First-principles data

## Cu3Si2 (R-3m)
r2SCAN results
volume per atom: 12 Å^3/atom

## ZrNbC (P4/nmm)
PBEsol results
shear modulus G: 84 GPa
elastic modulus: 221 GPa

## Cs2KSc(BO3)2 (P2_1), temperature: 300
HSE06 results
lattice thermal conductivity along the most conductive direction at 300 K from the Boltzmann transport equation with HSE06: 0.70 W/m·K
average isotopically pure lattice thermal conductivity at 300 K (BTE, HSE06): 0.62 W/m·K
4ph share of the total scattering rate of heat-carrying phonons at 300 K (HSE06 phonon BTE): 26.9 %
HSE06 BTE mean free path Λ50 at 50% thermal conductivity accumulation at 300 K: 11.9 nm
HSE06 lattice thermal conductivity in the a direction at 300 K from the phonon BTE: 0.61 W/m·K
lattice thermal conductivity along the b axis at 300 K from the Boltzmann transport equation with HSE06: 0.70 W/m·K

## Hf2ZrO3 (P-62m), temperature: 300
Boltzmann equation in the hybrid HSE06 results
mean frequency-normalised phonon linewidth at 300 K from HSE06 Boltzmann transport: 0.42 %
relative coherence contribution to the lattice thermal conductivity at 300 K (BTE, HSE06): 0.96 %

## In2GeTe (I-42d)
r2SCAN results
volume per atom: 33 Å^3/atom

## ZnSiO3 (Pbcn)
r2SCAN results
magnetization M: 0.0 μ_B/atom

## TlAuS (C2/m)
r2SCAN results
magnetization M: 0.0 μ_B/atom

## RhSiSe (P2_13)
r2SCAN+rVV10 results
E_form: -0.4 eV atom⁻¹

## BaCaFeN2 (C2/m)
r2SCAN results
magnetization M: 0.0 μ_B/atom

## barium disulfide (BaS2) (C2/c)
HSE06 results
computed VBM–CBM gap: 2.7 eV
experiment: BaS2 (C2/c): band gap 2.72 eV (nanostructure, diffuse reflectance)

## Cu4Zn (I4/m)
r2SCAN, at 300 K with vibrations results
vibrationally corrected r²SCAN volume at 300 K: 12.00 Å^3/atom

## RbLiAlF5 (C2/c)
r2SCAN+rVV10 results
ρ: 3.46 g/cm^3
E_compound − E_competing phases: 26 meV per atom
E_coh per atom: 4.88 eV atom⁻¹

## Tl3InTe4 (I-42m), temperature: 600, bands: hse06, carriers: electrons, doping: 19
r2SCAN's bands fitted to HSE06's (with spin-orbit coupling) results
HSE06 band gap of the underlying bands, including spin–orbit coupling: 0.28 eV

## germanium oxide (GeO2) (I4_1/amd)
r2SCAN results
bulk modulus: 200 GPa
experiment: GeO2 (amorphous): bulk modulus 23 GPa

## YInSn2 (P4/mmm)
PBEsol results
ρ: 7.43 g/cm^3
E_compound − E_competing phases: 4 meV per atom
DOS(EF): 0.46 per eV per atom

## HfSnGeO6 (P42nm), (110) surface
r2SCAN results
surface energy σ: 1.2 J/m2

## NaHf3Pt3CuSn2Sb2 (R3m)
r2SCAN results
E_form: -0.9 eV atom⁻¹

## Gd3RuO7 (Cmc21)
HSE06 results
computed VBM–CBM gap: 2.2 eV

## Al2SnO5 (Cm)
HSEsol results
magnetization M: 0.0 μ_B/atom

## Rb2Ni3O7 (P-1)
r2SCAN+U+rVV10 results
computed VBM–CBM gap: 1.3 eV

## Tl2PdAs4Se6S2 (Cm)
r2SCAN+rVV10 results
volume per atom: 26 Å^3/atom

## Ba6Gd2Te3O18 (P-3)
r2SCAN results
remark: the magnetic order is undecided
magnetization M: 0.0 μ_B/atom

## Ta2V4O9 (P321)
r2SCAN+U results
E_form: -2.7 eV atom⁻¹

## SiC3 (P6_3mc)
r2SCAN results
high-frequency dielectric constant ε∞: 5.88
minimum optical phonon frequency at q = 0: 52 cm⁻¹
highest phonon frequency at Γ with the non-analytical term correction: 2264 cm⁻¹
mean polar phonon frequency: 423 cm⁻¹